Computed values

ordered Sc$_{0.4}$Al$_{0.6}$N (Imm2)
functional: PBEsol
calculated minimum direct band gap: 2.714 eV

ordered Mg$_{0.25}$Zn$_{0.75}$S (P$\bar{4}$3m)
functional: evGW0@PBEsol
calculated minimum direct band gap: 3.730 eV
lab value: Mg0.25Zn0.75S (alloy, P63mc): band gap 3.95 eV (film, 300 K, optical transmission)

Zn$_{3}$CdMgTe$_{5}$ (R3m)
functional: HSE06
calculated minimum direct band gap: 2.004 eV

SnHf$_{2}$S$_{3}$Se$_{3}$ (P3m1), (0001) biaxial strain, ε = +3%
functional: r2SCAN+D3(BJ)
calculated minimum direct band gap: 1.326 eV

BeZnSe2 (P-4m2), +2% uniaxial strain along [001]
functional: PBEsol
calculated minimum direct band gap: 2.283 eV

CdLiRbO$_{2}$ (P3m1)
functional: PBEsol
calculated minimum direct band gap: 1.254 eV

PtLi$_{2}$O$_{3}$ (C2/m), at 5 GPa
functional: r2SCAN
calculated minimum direct band gap: 2.498 eV
lab value: PtLi2O3 (C2/m) at ambient pressure: band gap 2.3 eV (UV-visible reflectance)

famatinite-type In3GaAs4 (I-42m)
functional: HSEsol+SOC
calculated minimum direct band gap: 0.281 eV
lab value: In0.75Ga0.25As (alloy, F-43m): band gap 0.57 eV (12 K, band-to-band photoluminescence peak)

8H-SiC, at 2 GPa
functional: HSE06
calculated minimum direct band gap: 3.854 eV
lab value: SiC (3C, F-43m) at ambient pressure: smallest direct gap 5.8 eV (X5v-X1c critical point transition, assigned with band calculation, reflectivity)

Al$_{5}$PAs$_{3}$Sb (Imm2)
functional: HSEsol
calculated minimum direct band gap: 1.737 eV

Zn$_{2}$CdBeS$_{4}$ (R3m)
functional: r2SCAN
calculated minimum direct band gap: 2.258 eV

GeBi4Te7 (P-3m1)
functional: M06
calculated minimum direct band gap: 1.646 eV
lab value: band gap 0.21 eV (electrical resistivity)

TiAl$_{2}$MgO$_{6}$ (R3), uniaxial strain ∥ [0001]: -1.2%
functional: evGW0@PBEsol
calculated minimum direct band gap: 6.677 eV

Ga$_{4}$In$_{2}$NP$_{4}$As (P1), (100) biaxial strain, ε = +1%
functional: DD-RSH-CAM
calculated minimum direct band gap: 0.886 eV

Al$_{2}$InScN$_{4}$ (P2/m), (001) biaxial strain, ε = -1%
functional: OFR2
calculated minimum direct band gap: 2.073 eV

Ga$_{2}$ZnO$_{4}$ (Cmcm), using the ZnAl$_{2}$O$_{4}$ cell parameters
functional: PBEsol
calculated minimum direct band gap: 2.690 eV

Sn$_{3}$ZnO$_{4}$ (Pmm2)
functional: GW (G₀W₀@r2SCAN)
calculated minimum direct band gap: 2.576 eV

Au2P2Se3S (P1)
functional: HISS
remark: doubtful
calculated minimum direct band gap: 1.033 eV

GaAuZr (F$\bar{4}$3m), uniaxial strain ∥ [001]: -0.75%
functional: HSE06
calculated minimum direct band gap: 0.993 eV

GaSb$_{3}$Se$_{3}$Te$_{3}$ (Pm)
functional: HSE06
remark: doubtful: the gap is so narrow that the bands may be crossed or inverted
calculated minimum direct band gap: 0.680 eV

MgTeO$_{4}$ (I$\bar{4}$), using the MgSeO$_{4}$ cell parameters
functional: HSE06
calculated minimum direct band gap: 5.192 eV

Cs$_{2}$LiNaS$_{2}$ (C2/m)
functional: LDA
calculated minimum direct band gap: 1.992 eV

PbHgK$_{2}$O$_{4}$ (P2/m)
functional: evGW@r2SCAN
calculated minimum direct band gap: 1.669 eV

ThSe$_{2}$Cl$_{2}$ (C2/m), (001) biaxial strain, ε$_{∥}$ = +3%, ε$_{⊥}$ = 0
functional: DD-r2SCANH
calculated minimum direct band gap: 2.894 eV

Ca$_{2}$Sr$_{2}$Rb$_{3}$CsAs$_{4}$ (Fmm2), at 1 GPa
functional: optB88-vdW
calculated minimum direct band gap: 1.269 eV

BeSr$_{2}$N$_{2}$ (I4/mmm)
functional: TASK
calculated minimum direct band gap: 2.383 eV

Zn$_{2}$Mg$_{2}$S$_{3}$Se (Pm), uniaxial strain ∥ [010]: -0.8%
functional: r2SCAN0
calculated minimum direct band gap: 4.390 eV

Sr2ZnAs2 (P3m1)
functional: N12-SX
calculated minimum direct band gap: 0.329 eV

InBiF$_{4}$ (C2/c)
functional: HSE06
calculated minimum direct band gap: 3.398 eV

LiNbO2 (P63/mmc)
functional: HSE06
calculated minimum direct band gap: 2.429 eV

Mg$_{3}$Sb$_{2}$ (P$\bar{3}$m1), uniaxial strain ∥ [0001]: +1%
functional: r2SCAN
calculated minimum direct band gap: 1.789 eV

SrBaLi$_{2}$P$_{2}$ (P$\bar{3}$m1)
functional: HSE06
calculated minimum direct band gap: 1.854 eV